Simulation summary

compound & symmetry & system & method & mean atomic volume [Å3/atom] & measured \\
\hline
TmCuPb & #186 & - & DFT-PBEsol & 21.0 & - \\
BiGaTeO6 & P321 & - & DFT (r2SCAN) & 12.6 & - \\
CaCuVO4(OH) & #19 & - & DFT (r2SCAN) & 11.1 & - \\
Fe2Co2Al & #166 & - & DFT (r2SCAN) & 11.4 & - \\
hexagonal gallium(II) sulfide & - & - & HSE06+D3 & 20.9 & volume = 21.57 Å³/atom (diffraction) \\
cadmium stannate & #55 & - & hybrid DFT (HSE06) & 12.7 & volume = 12.51 Å³/atom (diffraction) \\
BaSrHfZrO6 & #216 & - & hybrid DFT (HSE06) & 14.4 & - \\
La3Co2Al3 & #12 & - & DFT (r2SCAN) & 22.3 & - \\
Ag(SeO3)Br & #2 & - & r²SCAN+rVV10 & 17.7 & - \\
Gd3MgO & #221 & - & DFT (r2SCAN) & 23.4 & - \\
Y2GaS & #63 & - & r²SCAN+rVV10 & 22.2 & - \\
Ag4SnSe5 & #14 & - & r²SCAN+rVV10 & 22.1 & - \\
AgS2 & #205 & - & DFT (r2SCAN) & 19.8 & - \\
NiRuGa2 & #123 & - & DFT (r2SCAN) & 12.8 & - \\
BiAsO4 & I41/amd & - & DFT (r2SCAN) & 14.2 & BiAsO4 (P21/c): volume = 13.35 Å³/atom (diffraction) \\
CaFe3Ti4O12 & #204 & - & r²SCAN+U & 10.5 & - \\
WSb3C8N8H20F24 & #1 & - & r²SCAN+rVV10 & 10.5 & - \\
HfTaC2 & #59 & non-spin-polarized & DFT (r2SCAN) & 11.7 & - \\
SnSb4Se8 & #216 & - & r²SCAN+rVV10 & 30.7 & - \\
Ti24Al8C31F & #123 & non-spin-polarized & DFT (r2SCAN) & 10.1 & - \\
Sn2Sb2Te5 & P-3m1 & - & r²SCAN+rVV10 & 32.3 & - \\
PtGa & P213 & - & DFT (r2SCAN) & 14.9 & - \\
Han purple (BaCuSi2O6) & #142 & - & DFT (r2SCAN) & 14.0 & volume = 13.86 Å³/atom (diffraction) \\
Cs12Pb11GeBr24Cl12 & #8 & - & HSEsol & 35.9 & - \\